Simulation summary

compound	space group	system	theory	mean atomic volume [Å^3/atom]	measured
TiFeSi	Ima2	spin-unpolarized	r2SCAN meta-GGA	12.7	TiFeSi (Ima2): volume 13.23 Å³/atom (diffraction)
Rh₁₄B₅	Cm	-	r2SCAN meta-GGA	11.9	-
YCuCl₄	Pc	-	r2SCAN+D4	24.8	-
Na₂IrSi₃	P6₃/mmc	-	GGA-PBE	16.1	-